Computed values

crystal  symmetry  functional  enthalpy of formation [eV per atom]  experiment
NiZr<sub>24</sub>W<sub>7</sub>N<sub>48</sub>  Cm, #8  r2SCAN  -1.34  -
ZrTiIr  Pnma, #62  r2SCAN  -0.81  -
Pd2In  Pnma  PBEsol  -0.54  formation enthalpy = -181.2 kJ/mol, or -0.6261 eV/atom (powder, 320 K, liquid-tin solution calorimetry)
UTa<sub>2</sub>O<sub>7</sub>  Imma, #74  r²SCAN+U  -3.31  -
YSi2  I4/mmm  r2SCAN  -0.28  -
RuNbO<sub>4</sub>  C2/m, #12  r2SCAN  -2.06  -
CCTO (calcium copper titanium oxide)  -  PBEsol  -2.37  -
RbMoO2(AsO4)  Fddd  HSE06  -1.74  -
Nb<sub>5</sub>GaSb<sub>2</sub>  I4/mcm, #140  r2SCAN  -0.39  -
yttrium oxide hydroxide (YO(OH))  P2<sub>1</sub>/m, #11  r²SCAN+rVV10  -2.92  -
Ta2Ni3Ru3  Pmmm  r2SCAN  -0.30  -
LiGe<sub>3</sub>Te<sub>4</sub>  Cmmm, #65  r²SCAN+rVV10  -0.22  -